Simulation summary

| compound | space group | theory | result | expt. |
|---|---|---|---|---|
| Cs2PaBr2Cl4 | C2/m | r2SCAN+rVV10 | V_zz at the Cs nucleus 1.30 ×10²¹ V/m²; EFG asymmetry parameter η at the Cs site 0.43; unsigned quadrupole coupling constant (QCC) of Cs 0.108 MHz; highest Cs NQR frequency 0.023 MHz; V_zz at the Br nucleus 7.13 ×10²¹ V/m²; EFG asymmetry parameter η at the Br site 0.47 | - |
| monazite-type yttrium orthophosphate | - | DFT (r2SCAN) | G 66.3 GPa; elastic modulus 171 GPa; lateral contraction ratio ν 0.29; mass per unit volume 4.48 g cm⁻³; bulk modulus under hydrostatic loading 135 GPa; A^U 0.28 | YPO4 (xenotime (zircon type), I41/amd): density 4.307 g/cm³ (299 K, X-ray diffraction); YPO4 (zircon, I41/amd): bulk modulus 132 GPa (ultrasound) |
| C3H9Cl3MnN2O2 | Pca2_1 | r2SCAN+U+rVV10 | DOS effective mass m_d* of the conduction band 8.9 m_e; 300 K effective density of conduction-band states N_C 6.7e+20 per cm³; energy separation to the next conduction band of the same spin 0.00 eV; valence-band density-of-states effective mass 16 m_e; effective density of states in the valence band at 300 K 1.6e+21 per cm³; energy separation to the next valence band of the same spin 0.00 eV | - |
| CsLiRe2O8 | P-3m1 | r2SCAN shifted to the HSE06 gap | direct absorption onset at α = 1 μm⁻¹ 5.92 eV; computed offset of the absorption onset above the band gap 0.10 eV; direct absorption onset at α = 10 μm⁻¹ 6.00 eV; linear absorption coefficient (direct transitions, 589 nm) 0.00 per μm; ideal solar conversion efficiency of a 0.5 micron thick PV cell without phonon-assisted absorption 0.0 % | - |
| TlTcHBr6 | P1 | hybrid DFT (HSE06) | computed bandgap 2.3 eV | - |
| C18H15BrO3 | P-1 | r2SCAN+rVV10 | minimum carbon–hydrogen bond distance d_min 1.08 Å; minimum carbon–oxygen bond distance d_min 1.20 Å; nearest-neighbour spacing d(C–C) 1.38 Å; minimum carbon–bromine bond distance d_min 2.03 Å | - |
| La2Tc2Br | P6_3/mmc | r2SCAN+rVV10 | nearest-neighbour spacing d(Tc–Tc) 2.47 Å; minimum lanthanum–technetium bond distance d_min 2.97 Å; minimum lanthanum–bromine bond distance d_min 3.35 Å | - |
| MgFeW2N4 | P2_1/m | DFT (r2SCAN) | saturation magnetization 0.58 T; electron spin polarisation at ε_F -57 % | - |
| C12H24Si3 | Fdd2 | r2SCAN+rVV10 | C44 5.9 GPa; C55 5.1 GPa; C66 4.4 GPa | - |
| Cs4AcPa3O12 | Im-3m | DFT (r2SCAN) | V_zz at the Cs nucleus 5.38 ×10²¹ V/m²; EFG asymmetry parameter η at the Cs site 0.00; unsigned quadrupole coupling constant (QCC) of Cs 0.446 MHz; highest Cs NQR frequency 0.096 MHz; V_zz at the Ac nucleus 0.00 ×10²¹ V/m² | - |
| Lu2Si2O7 (lutetium pyrosilicate) | C2/m | hybrid DFT (HSE06) | computed smallest direct gap 6.54 eV; computed band gap with SOC 6.46 eV | optical gap 7.15 eV (10 K, exciton peak in synchrotron VUV luminescence excitation) |
| Sc2MgPt4Ga | P4/mmm | DFT (r2SCAN) | reflectance at 450 nm 39 %; reflectance at 550 nm 59 %; reflectance at 633 nm 68 %; reflectance at 650 nm 69 % | - |